Formula; Symmetry; Case; experimental value; Theory; Result
Al7Hf6; R-3m; -; -; the RPA on formation and cohesion (on r²SCAN's orbitals); "cohesive energy E_coh from ACFDT-RPA 5.09 eV/atom; ACFDT-RPA formation energy -0.42 eV/atom"
K2ZnCr4O14·2H2O; P-1; -; -; r²SCAN+rVV10; "mass per unit volume 2.90 g/cm^3; energy relative to the most stable decomposition products -1 meV/atom; crystal binding energy relative to isolated atoms 4.45 eV/atom"
YFe3Al9; C2/m; -; -; r2SCAN meta-GGA; "elastic shear modulus 85 GPa; elastic modulus (E) 203 GPa"
F3Mo; R-3c; -; -; HSE06 hybrid DFT; calculated band-gap energy 4.07 eV
BeCu2GeS4; I-42m; -; -; r2SCAN meta-GGA; formation energy from the elements -0.59 eV/atom
BiMnO5V; P-1; -; -; r²SCAN+U; total magnetic moment per atom 0.00 μB/atom
GeNV2; P63/mmc; (10-10) surface plane; -; r2SCAN meta-GGA; γ_surf 1.49 J m-2
Ag2CuTaTe4; P-42m; -; -; an optimally tuned hybrid (PBE-based); "tuned short-range exact-exchange admixture 25.0 %; ⟨r²⟩ − ⟨r⟩² of the Wannier function used for tuning 3.46 Å²"
UCo5; R-3m; no spin; -; r2SCAN meta-GGA; "mass per unit volume 12.11 g/cm^3; crystal binding energy relative to isolated atoms 4.61 eV/atom; DOS(E_F) 1.57 per eV per atom"
murdochite-type Ni6MnO8; Fm-3m; (111) surface; -; r²SCAN+U; γ_surf 2.11 J m-2
rhombohedral Fe7Th2; -; -; Fe7Th2 (P63/mmc): volume 16.08 Å³/atom (diffraction); r2SCAN meta-GGA; cell volume per atom 16.0 Å³/atom
Ca4H14Mg3; P-62m; -; -; r2SCAN meta-GGA; "reaction energy for H2 evolution 0.79 eV per molecule; first-stage gravimetric H2 release capacity 2.45 %"